* rhombohedral TiZrPb$_2$O$_6$ (#160): PBEsol formation energy -2.45 eV atom⁻¹
* alpha-Ga: PBE distance from gallium to the furthest atom in its first coordination sphere 2.811 angstrom
* tetragonal PbYPS (#123): rVV10 density of states within about 0.2 eV of the Fermi energy 0.055 states/eV per atom
* tetragonal MnBaSb$_2$ (#139), external pressure of 3 GPa: PBEsol theoretical E$_g$ 0.00 eV
* trigonal MoSi$_2$C$_3$ (#156): PET-MAD-S 1.6 (machine-learned potential) (remark: without LO-TO splitting) top zone-centre optical mode 804 cm-1
* A15 V3Pt (Pm-3n), +3% biaxial strain in the (110) plane: SevenNet-0 (machine-learned potential) strain energy per atom 10.78 meV/atom, mean in-plane normal stress in the tension-positive convention 5.957 GPa
* monoclinic Ni$_2$Fe$_3$ (#12), uniaxial [001] strain of -2.25%: PW91 net spin moment 1.68 μ_B/atom; vs experimental value: unstrained Fe0.6Ni0.4 (alloy, Fm-3m): saturation moment per atom = 1.78 μB (magnetisation)
* hexagonal NbTa$_2$N$_3$ (#174), (10$\bar{1}$0)-plane biaxial strain: +0.5%: LDA (remark: doubtful) density of states within about 0.2 eV of the Fermi energy 0.110 states/eV per atom
* rhombohedral BiTiLa$_2$O$_6$ (#146), external pressure of 4 GPa: PBE (remark: doubtful: the run may have ended in a false, metastable or unconverged electronic or spin state) maximum local spin moment 0.000 μ_B
* orthorhombic ZnBe$_2$F$_6$ (#21), +2.4% biaxial (001) strain at constant perpendicular cell length: r2SCAN (remark: doubtful) harmonic average of the effective mass of holes over crystal directions 4.271 mₑ
* tetragonal GaHg$_2$Ni$_3$ (#123), in the Ni$_3$Zn$_2$Ga lattice: PBEsol density of states within about 0.2 eV of the Fermi energy 0.425 states/eV per atom
* trigonal Ti$_2$Si$_3$C$_5$ (#156), +2.4% [1$\bar{1}$00] uniaxial strain, lateral dimensions fixed: LDA electron effective mass 0.86 mₑ
* monoclinic HfSiC$_2$ (#8): SevenNet-0 (machine-learned potential) frequency of the lowest Γ-point optical mode (negative values denote imaginary frequencies) 57.61 cm-1
* tetragonal Fe$_2$KRbF$_6$ (#123): PBE+U a 5.921 angstrom, lattice parameter c 4.262 angstrom
* monoclinic Ge$_5$STe$_4$ (#8): PBEsol (remark: doubtful) harmonic average of the effective mass of holes over crystal directions 0.070 mₑ
* HfVO4 (I-4m2), started as F222: MACE-MPA-0 (machine-learned potential) energy per atom referenced to the I$\bar{4}$m2 structure 0.00 meV/atom
* hexagonal Zn$_2$MnRb$_3$F$_9$ (#194): PBE+U net spin moment 0.33 μ_B/atom
* hexagonal Al$_3$Hf$_4$ (#191): PBEsol density of states within about 0.2 eV of the Fermi energy 0.429 states/eV per atom
* CoNiSn8 (C222): vdW-DF-cx density of states within about 0.2 eV of the Fermi energy 0.526 states/eV per atom
* tetragonal Zn$_2$SSe (#115), +2.4% [001] uniaxial strain, lateral dimensions fixed: PBE strain energy per atom 3.040 meV/atom, uniaxial stress (tension positive) 2.022 GPa
* rutile VO$_2$: MACE-MPA-0 (machine-learned potential) frequency of the lowest Γ-point optical mode (negative values denote imaginary frequencies) 89.44 cm-1
* HfZr3O8 (Pmm2), -0.8% biaxial strain in the (100) plane: PBE frequency of the lowest Γ-point optical mode (negative values denote imaginary frequencies) 37.73 cm-1
* Ba2SrIrO6 (Fm-3m), -2% uniaxial strain along [001]: PBEsol (remark: not the ground state) theoretical E$_g$ 0.00 eV
* monoclinic ordered W$_{0.5}$Mo$_{0.5}$P$_{1.5}$Sb$_{0.5}$ (Cm), on the lattice of WMoP3As: PBEsol theoretical E$_g$ 0.00 eV
* Zn4SnSiO8 (F-43m), +3.6% shear strain between [110] and [001]: r2SCAN (remark: doubtful) harmonic average of the effective mass of holes over crystal directions 2.369 mₑ
* trigonal CrLaTeO$_6$ (#163), uniaxial [11$\bar{2}$0] strain of +2.25%: MACE-MPA-0 (machine-learned potential) strain energy per atom 3.504 meV/atom, uniaxial stress (tension positive) 3.717 GPa
* AsTe (F-43m): PBEsol formation energy 0.47 eV atom⁻¹
* trigonal PtTe$_2$ (#164): MACE-MPA-0 (machine-learned potential) mean atomic volume 26.1 Å3/atom; vs experimental value: volume = 24.43 Å³/atom (diffraction)
* tetragonal GaBP$_2$ (#115): PBE a 3.509 angstrom, lattice parameter c 10.33 angstrom, ρ$_{calc}$ 3.720 g/cm³, nearest-neighbor distance averaged over all atoms 2.149 angstrom
* monoclinic GaIn$_2$Sc$_3$N$_6$ (#12): LDA electron effective mass 0.24 mₑ
* rock-salt TiC: PBE density of states within about 0.2 eV of the Fermi energy 0.149 states/eV per atom, average band velocity magnitude at E$_F$ 5.677 10⁵ m/s
* orthorhombic HgSrPBr (#25): revPBE+D3(BJ) frequency of the lowest Γ-point optical mode (negative values denote imaginary frequencies) 45.91 cm-1